Computed values

compound & space group & case & functional & remark & result & expt. \\
\hline
Pd$_3$Sr$_2$ & Immm, no. 71 & - & PET-OMat-S (machine-learned potential) & without LO-TO splitting & top optical phonon 175 cm⁻¹ & - \\
MoTi & I4/mmm, no. 139 & lattice fixed to that of TiNb & r²SCAN & - & density of states within about 0.2 eV of the Fermi level 1.421 states/eV per atom & - \\
Al$_5$GaP$_5$As & Cm, no. 8 & - & WC & - & calculated band gap 1.4 eV & - \\
Ag2CuAl & P2/m & - & r²SCAN & - & density of states within about 0.2 eV of the Fermi level 0.272 states/eV per atom; mean Fermi velocity 10.15 10⁵ m/s; Drude plasma energy (mean over directions) 7.772 eV; resistivity times mean free path, ρλ (mean over directions) 9.751 10⁻¹⁶ Ω m² & - \\
Li$_5$PS & P4/mmm, no. 123 & uniaxial strain ε = +1.6% along [001] & r²SCAN+D3(BJ)-ATM & - & static permittivity 14 & - \\
SrN$_3$I & P2$_1$/m, no. 11 & - & HSE & - & calculated band gap 4.1 eV & - \\
Y3Ir2Pd & P4/mmm & - & HSE & - & energy of formation -1.0 eV per atom & - \\
LaAl2SiSn & P3m1 & - & PET-OMAD-S (machine-learned potential) & - & elastic constant C44 26.48 GPa; Poisson's ratio (Hill average) 0.366; longitudinal speed of sound in a polycrystal 4.360 km/s; transverse speed of sound in a polycrystal 2.007 km/s; elastic Debye temperature 234.6 K & - \\
ordered ScIn$_{0.5}$Ga$_{0.5}$O$_3$ & P$\bar{3}$m1, no. 164 & uniaxial strain ε = -2% along [0001] & SG4 & without LO-TO splitting & top optical phonon 655 cm⁻¹ & - \\
TaGe & Fm$\bar{3}$m, no. 225 & - & r²SCAN & - & density 11.79 g/cm³; mean distance to the nearest neighbour 2.614 Å; lattice constant a 5.228 Å; mean distance from the Ge site to its 6 nearest neighbours 2.614 Å & - \\
tricopper germanide & Pm$\bar{3}$m, no. 221 & - & r²SCAN & without LO-TO splitting & top optical phonon 221 cm⁻¹ & - \\
Ni$_2$Rh$_4$Ti$_2$B & I4/mmm, no. 139 & - & SevenNet-l3i5 (machine-learned potential) & without LO-TO splitting & top optical phonon 559 cm⁻¹ & - \\
CuSrBaO$_2$Se & I4/mmm, no. 139 & - & DFT-LDA & doubtful: it includes the strain energy of another functional's geometry & energy of formation -2.0 eV per atom & - \\
Cu$_2$BaO$_2$ & I4$_1$/amd, no. 141 & - & r²SCAN & - & lattice constant a 5.726 Å; lattice constant c 10.05 Å; density 5.971 g/cm³; mean distance to the nearest neighbour 1.992 Å; mean distance from Ba to its 6 nearest neighbours 2.785 Å & a = 5.722, c = 10.064 Å (diffraction) \\
CuCa$_2$Sr & P4mm, no. 99 & lattice fixed to that of SrCa$_2$Au & DFT-LDA & - & density of states within about 0.2 eV of the Fermi level 0.931 states/eV per atom; mean Fermi velocity 3.193 10⁵ m/s & - \\
ordered ZnS$_{0.6}$Te$_{0.4}$ & I$\bar{4}$m2, no. 119 & - & GGA-PBEsol & doubtful & hole mass (harmonic mean over directions) 0.276 m_e & - \\
TiHfSb & P4/nmm, no. 129 & - & r²SCAN+D3(BJ)-ATM & - & volume 20 Å³ per atom & - \\
ordered Si$_{0.5}$Sn$_{0.25}$Ge$_{0.25}$ & Cc, no. 9 & uniaxial strain ε = -1% along [001] & GFN1-xTB (tight binding) & - & volume 25 Å³ per atom & - \\
AuCa$_2$As & Fm$\bar{3}$m, no. 225 & - & optB88-vdW & - & volume 23 Å³ per atom & - \\
half-Heusler PtTiGe & F$\bar{4}$3m, no. 216 & - & DFT-LDA & - & energy of formation -0.9 eV per atom & - \\
Ni$_2$AgAu$_3$ & P4/mmm, no. 123 & - & GGA-PBEsol & - & energy of formation 0.0 eV per atom & - \\
ordered In$_{0.5}$Ga$_{0.5}$BiO$_4$ & P$\bar{1}$, no. 2 & - & MACE-MPA-0 (machine-learned potential) & without LO-TO splitting & top optical phonon 646 cm⁻¹ & - \\
Ta3NbPd8 & C2/m & - & AM05 & - & volume 15 Å³ per atom & - \\
cadmium diarsenide & I4$_1$22, no. 98 & uniaxial strain ε = -2.25% along [110] & DFT-LDA & doubtful: the gap is so narrow that the bands may be crossed or inverted & calculated smallest direct gap 0.759 eV & - \\
MgZr3Zn2NiAl2 & Amm2 & - & PET-OMat-S (machine-learned potential) & - & volume 18 Å³ per atom & - \\
TiAg$_2$Rb$_2$Se$_4$ & C222, no. 21 & - & r²SCAN & - & volume 29 Å³ per atom & - \\
CdPd$_2$Pt & P4/mmm, no. 123 & - & r²SCAN & - & volume 16 Å³ per atom & - \\
PtPdTi$_2$Ge$_2$ & P$\bar{4}$m2, no. 115 & - & r²SCAN+SOC & - & volume 17 Å³ per atom & - \\
CuCs$_5$O$_2$Te & P4/mmm, no. 123 & - & PBEsol+U & - & mean electron mass 0.46 electron masses & - \\
Al$_3$CuRh$_2$ & Cmmm, no. 65 & - & GGA-PBEsol & - & lowest optical phonon at the zone centre (negative if imaginary) 74.36 cm⁻¹ & - \\
SiN$_3$Cl & P2$_1$/m, no. 11 & - & GGA-PBEsol & without LO-TO splitting & top optical phonon 2174 cm⁻¹ & - \\
AgPt$_2$Y & I4/mmm, no. 139 & - & r²SCAN & - & resistivity at 300 K 9 μΩ cm & - \\